| crystal | space group | case | method | remark | result | expt. |
|---|---|---|---|---|---|---|
| NiCoGeSi | Pmn2<sub>1</sub> | -2.25% uniaxial strain parallel to [100] | GGA-PBE | - | density of states N(E) averaged over approximately E<sub>F</sub> ± 0.2 eV 0.389 states/eV per atom | - |
| Al<sub>2</sub>GaInP<sub>4</sub> | Cm | - | GGA-PBEsol | - | volume 21.5 Å^3/atom | - |
| SnSi<sub>3</sub>C<sub>2</sub>Ge<sub>2</sub> | Cm | -2% uniaxial strain parallel to [001] | SevenNet-l3i5 (machine-learned potential) | doubtful: it relaxed to a cell whose proportions differ from the given one's by over 8% | volume 16.9 Å^3/atom | - |
| defect chalcopyrite Al<sub>2</sub>CdSe<sub>4</sub> | - | ε<sub>biax</sub> = +1.6% in the (001) plane | GGA-PBEsol | without LO-TO splitting | ω<sub>max</sub>(Γ) 366 cm⁻¹ | - |
| zinc-blende SiGe | F-43m | - | AM05 | - | E<sub>form</sub> 0.02 eV per atom | - |
| AgLaSTe | P2<sub>1</sub>/c | - | MACE-MPA-0 (machine-learned potential) | - | arithmetic mean of the Voigt and Reuss shear moduli 22.70 GPa; Young's modulus (Voigt–Reuss–Hill average) 59.71 GPa; Poisson's ratio (Voigt–Reuss–Hill average) 0.315; longitudinal sound velocity v<sub>l</sub> (polycrystalline) 3.582 km s⁻¹; transverse wave speed c<sub>T</sub> in a polycrystalline solid 1.861 km s⁻¹; Debye temperature Θ<sub>D</sub> from the average sound velocity 210.0 K | - |
| ZrHfBa<sub>2</sub>O<sub>6</sub> | P4/mmm | with the lattice vectors of Sr<sub>2</sub>HfZrO<sub>6</sub> | GGA-PBE | - | average distance from each atom to its closest neighbor 2.250 Å; mean Ba-site bond distance (CN = 12) 2.942 Å | - |
| β-quartz SiO<sub>2</sub> | - | - | GGA-PBE | - | calculated direct gap E<sub>g</sub>,dir 5.729 eV | SiO2 (P42/mnm): optical gap 8.75 eV (single crystal, 290 K, optical absorption threshold) |